DFT results

We ran r2SCAN+U on Pb2Fe2O5 (P4mm) and found that its net magnetic moment is 0.00 μB per atom.
When NpNi<sub>4</sub>Cd (F-43m) is calculated with r²SCAN, the volume is 14.2 Å³ per atom.
We ran r²SCAN on ScMg<sub>5</sub>Cu<sub>3</sub> (C222) and found that its formation energy is -0.10 eV per atom.
We ran GGA-PBE on NdPtGe (Pnma) (remark: 4f levels left out) and found that its calculated band gap is 0.00 eV.
We ran r²SCAN on Ca<sub>3</sub>Mn<sub>2</sub>N<sub>2</sub>F<sub>4</sub> (Immm) and found that its net magnetic moment is 0.00 μB per atom.
When NaOH (sodium hydroxide) (P4/nmm) is calculated with r2SCAN+rVV10, the volume is 10.1 Å³ per atom. As measured, NaOH (P21/m) has a volume of 10.98 Å³/atom (diffraction).
When chalcopyrite copper indium telluride is calculated with r2SCAN+rVV10, the bulk modulus is 52 GPa. Experimentally, it has a bulk modulus of 45.4 GPa.
When LaAsO<sub>4</sub> (lanthanum arsenate) (I4<sub>1</sub>/a) is calculated with r²SCAN, the calculated least direct gap is 4.94 eV.
When RbCuNi2S4 (Cmmm) is calculated with r²SCAN, the density is 3.50 g/cm³, the energy above competing phases is 44 meV/atom, the cohesive energy is 3.83 eV/atom and the states at Fermi level is 0.13 per eV per atom.
When alpha-chromium tetrafluoride (P4<sub>2</sub>/mnm) is calculated with r2SCAN+U+rVV10, the formation energy is -2.59 eV per atom. As measured, it has a formation enthalpy of -1203 kJ/mol (give or take 0.027, at 298 K, from gas-phase and heterogeneous equilibria).
When TmMgGa (P-62m) is calculated with GGA-PBE, the volume is 22.0 Å³ per atom. Measurements on it find a volume of 21.75 Å³/atom (diffraction).
We ran HSE on NiH<sub>2</sub>F<sub>4</sub> (Fdd2) and found that its calculated band gap is 6.46 eV.